Calculated properties

r²SCAN+D4 predicts that triclinic C20H13Br2P (#2) (remark: doubtful: it includes the strain energy of another functional's geometry) has a formation energy of -0.01 eV/atom. HSE06+D3 gives HgGaBr4 (P-1) (+3% biaxial strain in the (001) plane) a volume of 35.3 Å³/atom. SCAN+rVV10 gives rhombohedral LiGe2 (#166) (+3% uniaxial strain along [0001]) a density of states within about 0.2 eV of the Fermi level of 0.351 states/eV per atom and a mean Fermi velocity of 6.886 10⁵ m/s. PBEsol gives hexagonal LaLuNi4Ga2 (#187) a lowest optical phonon at the zone centre (negative if imaginary) of 59.38 cm⁻¹. HSE06 gives tetragonal Ti7Sn (#139) (on the lattice of V7Sn) a computed band gap of 0.00 eV. SevenNet-0 (machine-learned potential) predicts that cubic Ta3Pd (#223) has a longitudinal speed of sound in a polycrystal of 3.970 km/s, a transverse speed of sound in a polycrystal of 1.424 km/s and an elastic Debye temperature of 185.1 K. PBEsol gives monoclinic PdCu4Ag2In2 (#12) a bulk modulus of 130 GPa. MACE-MPA-0 (machine-learned potential) gives trigonal HfMn3Zn8 (#156) a formation energy of -0.02 eV/atom. r2SCAN gives tetragonal Pd4Ir4Si3Ge (#107) a computed band gap of 0.00 eV. HSE06 predicts that tetragonal Pt3Ag5 (#123) has a computed band gap of 0.00 eV. HSE06 gives tetragonal Ca4Cu8GaGeAs6 (#121) a computed band gap of 0.00 eV. HSE06 gives tetragonal La3Ni2S6 (#139) (-1.2% biaxial strain in the (001) plane) a volume of 21.6 Å³/atom. M06-SX predicts that tetragonal Rb2AuBr7 (#139) has a computed band gap of 2.64 eV. PBEsol gives orthorhombic YRuIr (#74) (-3.6% biaxial strain in the (001) plane) a volume of 17.0 Å³/atom. HSE06 predicts that tetragonal diantimony tritelluride (#109) (on the lattice of In2Te3) has a computed smallest direct gap of 0.658 eV. TPSS gives tetragonal SrCdW2O8 (#82) (remark: doubtful) a hole mass (harmonic mean over directions) of 2.415 m_e. r2SCAN predicts that tetragonal ordered Hf0.8Zr0.2Mn (#123) has a formation energy of -0.03 eV/atom. PET-OMat-S (machine-learned potential) predicts that tetragonal Ga8N7Sb (#121) has a shear modulus (Hill average) of 74.27 GPa, a Young's modulus (Hill average) of 187.7 GPa, an elastic constant C11 of 205.3 GPa, an elastic constant C12 of 95.95 GPa, an elastic constant C13 of 101.0 GPa and an elastic constant C33 of 185.7 GPa. PBEsol predicts that tetragonal ZrPt2Ga (#131) has a density of states within about 0.4 eV of the Fermi level of 0.555 states/eV per atom, a shear modulus (Hill average) of 51.91 GPa, a Young's modulus (Hill average) of 142.7 GPa, an elastic constant C11 of 235.7 GPa, an elastic constant C12 of 190.5 GPa and an elastic constant C13 of 121.7 GPa. r²SCAN+rVV10 gives rhombohedral Ba2Pd6GaAs (#166) (-1.5% uniaxial strain along [0001]) a volume of 21.5 Å³/atom. HSE06 predicts that orthorhombic TiMo5 (#65) (on the lattice of HfMo5) has a bulk modulus of 210 GPa. Measurements on Ti3Cu4 (I4/mmm) find a volume of 13.86 Å³/atom (diffraction). EAM (force field) predicts that tetragonal Ti3Cu4 (#139) (remark: doubtful: it relaxed to a cell whose proportions differ from the given one's by over 8%) has a volume of 14.4 Å³/atom. HSE06 gives tetragonal Pb2CdSTe2 (#139) a computed smallest direct gap of 1.377 eV. LDA predicts that cubic LiRuNiGa (#216) has a bulk modulus of 175 GPa.